First-principles data

Formula	Space group	Case	expt.	Theory	Remark	Result
orthorhombic V₂CrC₂	Cmc2₁	-	-	TM	-	calculated Eg 0.00 eV
InGaBP3	Cm	(010) surface, 9.1 Å film	-	HSE	-	calculated lowest direct band-gap energy E_dir 1.739 eV
monoclinic Ge₂TeS₂	Cc	-	-	HISS+SOC	-	calculated largest spacing between adjacent energy levels near the Fermi level 2.429 eV; calculated ε(lowest unoccupied) − ε(highest occupied) 2.429 eV
LaYIrGa	Amm2	(010) surface, 4.2 Å film	-	r2SCAN+SOC	-	vacuum work function 2.27 eV
tetragonal Sc₃ZnAl₂	P4/mmm	lithium-on-zinc substitution, site fraction 1/4	-	r²SCAN	-	ΔE_sub 0.83 eV
CoNiCu2	P3m1	(11-20) surface, 3.7 Å film	-	HSE	doubtful: it includes the strain energy of another functional's geometry	surface energy σ 1.54 J m-2
hexagonal Sc₃FeIn₃Ge₂	P6̄2m	-	-	GGA-PBEsol	-	K0 95 GPa
tetragonal Cd₄SSe₂Te(1 0 0) surface	I4̄2m	15.3 Å thick	-	r²SCAN	doubtful: the cell's symmetry or starting geometry may have kept it from a lower structure	IP 4.89 eV
tetragonal Sr₄Bi₂Sb	I4̄2d	-	-	vdW-DF3-opt1	-	mean density of states in a window of roughly ±0.4 eV centred on EF 0.759 states/eV per atom
In2Ag2Au2BiSb	Amm2	-	-	rMS-RPBEl	doubtful: it includes the strain energy of another functional's geometry	formation energy referenced to the Amm2 phases of In₂Au₄BiSb and In₂Ag₄BiSb -1.181 meV per atom
monoclinic In₃AlN₄	Pm	mercury-on-aluminum substitution (site 1 of 2), site fraction 1/4	-	HSE	-	total spin magnetic moment of the cell 1 μB; largest on-site spin moment 0.330 μB
rhombohedral Sc₄NiPt₃Se₁₄	R3̄m	-	-	DFT-LDA	-	calculated Eg 0.00 eV
triclinic CdGe₂O₅(1 0 0) surface	P1̄	9.7 Å thick	-	GGA-PBEsol	-	calculated lowest direct band-gap energy E_dir 1.628 eV
HfZrZn₄	-	(100) surface slab, ~8 Å thick ({11-20} of the parent hexagonal lattice), outermost Zn replaced by Hg	-	optB88-vdW	-	vacuum work function 4.17 eV
triclinic PtTeSe₄	P1̄	-	-	rVV10	-	unit-cell parameter a 3.887 angstrom; length of lattice vector b 6.253 angstrom; unit-cell edge length c 6.799 angstrom; calculated density 6.889 g/cm3; avg. NN distance rNN 2.630 angstrom; average layer spacing d_avg 5.823 angstrom
tetragonal RuPt	P4/nmm	aluminum-on-platinum substitution, site fraction 1/16	-	GGA-PBEsol	-	ΔE_sub -1.61 eV
InAlCl6	C2	sheet, 1 layer	-	HSE06+BSE	-	binding energy of the first direct exciton 2.221 eV; lowest optically allowed excitonic transition energy 3.502 eV
Cu2ZrS3	C2/m	(110) surface, 10.9 Å film	-	r2SCAN+D3(BJ)-ATM	-	electron affinity χ 4.60 eV
monoclinic TaCrGa	C2/m	-	-	GGA-PBEsol	-	mean density of states in a window of roughly ±0.4 eV centred on EF 0.752 states/eV per atom
monoclinic LaLuTa₂O₈	P2	tin-on-tantalum substitution (site 2 of 2), site fraction 1/4	-	MS0	-	total spin magnetic moment of the cell 1 μB; largest on-site spin moment 0.336 μB
orthorhombic Nb₂MoReS₈	Imm2	bismuth-on-sulfur substitution (site 3 of 4), site fraction 1/16	-	r2SCAN-L	doubtful: the average over energy may be far from the value at the Fermi level itself, and can even change the other way	mean density of states in a window of roughly ±0.4 eV centred on EF 0.537 states/eV per atom
trigonal Ti₄CuAl₃	P3m1	gallium-on-aluminum substitution (next to 9 Al and 3 Cu), site fraction 1/12	-	r²SCAN	-	ΔE_sub 0.19 eV
orthorhombic Ba₅Ca(0 1 0) surface	Amm2	4.3 Å thick	-	r2SCAN+SOC	-	vacuum work function 2.28 eV
tetragonal SrPt₂GaAl	I4̄m2	-	-	GGA-PBEsol	-	K0 103 GPa
rhombohedral MnRuFeAl	R3m	neutral manganese-on-aluminum antisite defect, supercell of 32 atoms	-	r²SCAN	-	mean density of states in a window of roughly ±0.4 eV centred on EF 0.754 states/eV per atom; near-EF spin polarization -21.39 %; total spin magnetic moment of the cell 21.18 μB; largest on-site spin moment 3.579 μB
monoclinic LiO	C2/m	-	LiO (P63/mmc): volume = 8.47 Å³/atom (diffraction)	r²SCAN	-	volume 8.7 Å^3/atom
tetragonal MgGa₂GeN₄(1 0 0) surface	I4̄2m	6.9 Å thick	-	HSE12	-	calculated Eg 1.02 eV
trigonal Zr₈NO₂(101̄0) surface	P3̄m1	17.5 Å thick	-	r2SCAN+D3(BJ)	-	surface energy σ 1.84 J m-2
triclinic Sn₂Ge₅Si₉	P1	neutral silicon vacancy (site 4 of 9), supercell of 32 atoms	-	SCAN+rVV10	-	calculated ε(lowest unoccupied) − ε(highest occupied) 0.000 eV
tetragonal ZrSc₂Sn	P4/mmm	-	-	rMS-RPBEl	-	mean density of states in a window of roughly ±0.4 eV centred on EF 1.315 states/eV per atom; formation energy referenced to the Pm3̄m phases of Sc₃Sn and Zr₃Sn 15.29 meV per atom
ErTiGe	-	(001) surface slab, t ≈ 8 Å, outermost Er atoms replaced with Y	-	PBEsol+U+SOC	-	mean density of states in a window of roughly ±0.2 eV centred on EF 0.823 states/eV per atom
WSn3S5Se3	Cm	neutral W interstitial, 24-atom cell, from the pure elements	-	r²SCAN	-	formation enthalpy -0.28 eV